crystal & symmetry & case & measured & method & calculated band gap [eV] \\
\hline
LiAs & P4/mmm & - & - & DFT (LDA) & 0.00 \\
NaSbSeTe & - & 2D sheet, uniaxial strain ε$_{xx}$ = +2.4%, x ∥ shortest lattice vector & - & HSEsol & 0.50 \\
TiWAl2 & P3m1 & - & - & DFT (LDA) & 0.00 \\
In4GaScN6 & Cm & - & - & DFT-HSE06 & 1.92 \\
ordered Si$_{0.5}$Ge$_{0.5}$ & Pmma & ε$_{biax}$ = -1% in the (001) plane & Si0.5Ge0.5 (alloy, amorphous): optical gap 1.43 eV (film, hydrogenated a-Si,Ge:H, about 50 at.% Ge, magnetron sputtered, Tauc plot) & DFT-r2SCAN & 0.48 \\
Ba$_{2}$O$_{6}$SnZr & P4/mmm & - & BaZr0.5Sn0.5O3 (alloy, Pm-3m): band gap 4.2 eV (UV-vis diffuse reflectance at room temperature) & DFT-PBEsol & 2.37 \\
In2AlTe2S2 & P3m1 & at 3 GPa & - & PBE+D3(BJ) & 0.00 \\
Al$_{2}$IrRh & P4/mmm & ε$_{biax}$ = +1% in the (001) plane & - & DFT-PBEsol & 0.00 \\
FeH$_{2}$O$_{2}$ & - & 2D sheet, biaxially strained in plane by +1% & - & DFT-PBEsol & 0.00 \\
Sc$_{4}$Te$_{3}$ & R$\bar{3}$m & - & - & DFT (LDA) & 0.00 \\
cubic CsPbBr3 & Pm-3m & - & - & GW (G0W0@PBEsol) & 2.47 \\
K$_{2}$O & Fm$\bar{3}$m & - & - & DFT (LDA) & 1.98 \\